{"formula": "Ca2SrPN", "sg": "Pnma", "xc": "hybrid DFT (HSE06)", "calculated least direct gap [eV]": 1.82}
{"formula": "double perovskite GaNaK2F6", "xc": "r²SCAN0", "calculated least direct gap [eV]": 10.22, "density [g/cm³]": 3.47, "energy above competing phases [meV/atom]": -43}
{"formula": "argentic fluoride", "sg": "Pbca", "xc": "hybrid DFT (HSE06)", "calculated least direct gap [eV]": 2.74, "density [g/cm³]": 5.51, "measured": "band gap 2.2 eV (alpha-AgF2, ceramic, spectroscopic ellipsometry), density 5.942 g/cm³ (293 K)"}
{"formula": "sodium bismuth double tungstate", "sg": "P2/c", "xc": "hybrid DFT (HSE06)", "calculated least direct gap [eV]": 4.04, "calculated band gap with spin-orbit coupling [eV]": 3.68, "density [g/cm³]": 7.64, "energy above competing phases [meV/atom]": 6, "measured": "NaBiW2O8 (alloy, I41/a): band gap 3.47 eV (optical absorption), band gap 3.5 eV (300 K, optical transmission)"}
{"formula": "BaB2O3F2", "sg": "P21", "xc": "hybrid DFT (HSE06)", "calculated least direct gap [eV]": 8.99}
{"formula": "CrSr2Cl6", "sg": "C2/m", "xc": "r²SCAN+rVV10", "calculated least direct gap [eV]": 2.07}
{"formula": "Fe2V2O13P2", "sg": "C2", "xc": "r²SCAN+U", "calculated least direct gap [eV]": 2.75}
{"formula": "AlMg2NaS4", "sg": "Cm", "xc": "hybrid DFT (HSE06)", "calculated least direct gap [eV]": 3.52}
{"formula": "AlInTe3", "sg": "Cc", "xc": "hybrid DFT (HSE06)", "calculated least direct gap [eV]": 1.74}
{"formula": "SnPbCs2", "sg": "C2/c", "xc": "hybrid DFT (HSE06)", "calculated least direct gap [eV]": 1.40}
{"formula": "thallous hexafluorophosphate", "sg": "R-3m", "xc": "hybrid DFT (HSE06)", "calculated least direct gap [eV]": 7.34}
{"formula": "CdLi2O2", "sg": "Fdd2", "xc": "hybrid DFT (HSE06)", "calculated least direct gap [eV]": 3.33}
{"formula": "TaThN3", "sg": "Pnma", "xc": "DFT (r2SCAN)", "calculated least direct gap [eV]": 0.96}
{"formula": "chalcopyrite lithium selenoindate", "xc": "r²SCANh", "calculated least direct gap [eV]": 2.69, "density [g/cm³]": 4.44, "energy above competing phases [meV/atom]": -77, "measured": "LiInSe2 (Pna21): band gap 2.85 eV; LiInSe2 (orthorhombic, Pna21): density 4.47 g/cm³"}
{"formula": "GaCd2AgS4", "sg": "Pmn21", "xc": "hybrid DFT (HSE06)", "calculated least direct gap [eV]": 2.22, "measured": "band gap 2.28 eV (single crystal, 297 K, optical absorption edge)"}
{"formula": "CoTlF6", "sg": "Fm-3m", "xc": "r²SCAN+U", "calculated least direct gap [eV]": 2.28}
{"formula": "FeLiI4", "sg": "P-42c", "xc": "r²SCAN+U", "calculated least direct gap [eV]": 1.60}
{"formula": "FeNiS4", "sg": "P21/c", "xc": "hybrid DFT (HSE06)", "calculated least direct gap [eV]": 2.61, "density [g/cm³]": 4.63}
{"formula": "CdNa2SiO4", "sg": "I-42m", "xc": "DFT (r2SCAN)", "calculated least direct gap [eV]": 3.32}
{"formula": "cadmium dolomite (MgCdC2O6)", "xc": "hybrid DFT (HSE06)", "calculated least direct gap [eV]": 6.47, "density [g/cm³]": 4.10, "energy above competing phases [meV/atom]": -5}
{"formula": "Au2BaSiS4", "sg": "C2221", "xc": "HSEsol", "calculated least direct gap [eV]": 2.36, "calculated band gap with spin-orbit coupling [eV]": 1.60, "density [g/cm³]": 6.07, "energy above competing phases [meV/atom]": 8}
{"formula": "thallous perrhenate", "sg": "P4/nbm", "xc": "hybrid DFT (HSE06)", "calculated least direct gap [eV]": 3.64}
{"formula": "Si2O3(OH)2·2H2O", "sg": "Pna21", "xc": "r²SCAN+rVV10", "calculated least direct gap [eV]": 6.04}
{"formula": "IrLaH6", "sg": "R-3m", "xc": "hybrid DFT (HSE06)", "calculated least direct gap [eV]": 4.03, "calculated band gap with spin-orbit coupling [eV]": 3.33}